Simulation summary

[AM05] CdAl2Se4 (cadmium aluminum selenide) in I-42m: mean atomic volume = 25.6 Å³ per atom [expt.: CdAl2Se4 (I-4): volume 25.20 Å³/atom (diffraction)]
[PET-OMat-S (machine-learned potential)] β1-AlCu3: mean atomic volume = 12.4 Å³ per atom